Simulation summary

## tetragonal ordered In₀.₅Al₀.₅Te [I4/mcm, #140]
SevenNet-l3i5 (machine-learned potential) results
volume per atom: 32.5 Å³/atom

## orthorhombic BaZn₂Si [Pmmn, #59]
PET-OMat-S (machine-learned potential) results
volume per atom: 23.1 Å³/atom

## trigonal Sr₂In₆Si [P3̄m1, #164]
r2SCAN+SOC results
volume per atom: 27.1 Å³/atom

## K2O [R-3m]
DFT (PBEsol) results
volume per atom: 25.8 Å³/atom
experiment: K2O (Fm-3m): volume 22.22 Å³/atom (diffraction)

## Pd3Au [Cmmm]
DFT (r2SCAN) results
volume per atom: 15.6 Å³/atom

## rhombohedral RbGdTe₂ [R3̄m, #166]
PET-OMat-S (machine-learned potential) results
volume per atom: 39.0 Å³/atom

## tetragonal CrCu₂ZnN [P4/mmm, #123], biaxial ε∥ = -3%, (001) plane
DFT (LDA) results
volume per atom: 10.4 Å³/atom

## tetragonal In₅N₃As₂ [I4/mmm, #139], at 3 gigapascals
DFT (r2SCAN) results
volume per atom: 17.1 Å³/atom

## AgLi2IrH6 [P-3m1], +1% biaxial strain in the (0001) plane
vdW-DF2 results
volume per atom: 11.9 Å³/atom

## orthorhombic CuO [Cmce, #64], uniaxial [100] strain of -0.5%
MACE-MPA-0 (machine-learned potential) results
remark: doubtful: it relaxed to a cell whose proportions differ from the given one's by over 8%
volume per atom: 11.2 Å³/atom
experiment: unstrained CuO (C2/c): volume 10.13 Å³/atom (diffraction)

## orthorhombic Fe₂Rh₅Si [Pbam, #55]
SOGGA results
volume per atom: 12.9 Å³/atom

## triclinic SnTeS₄ [P1̄, #2], biaxial ε∥ = -1%, (100) plane
SevenNet-l3i5+D3(BJ) (machine-learned potential) results
volume per atom: 23.2 Å³/atom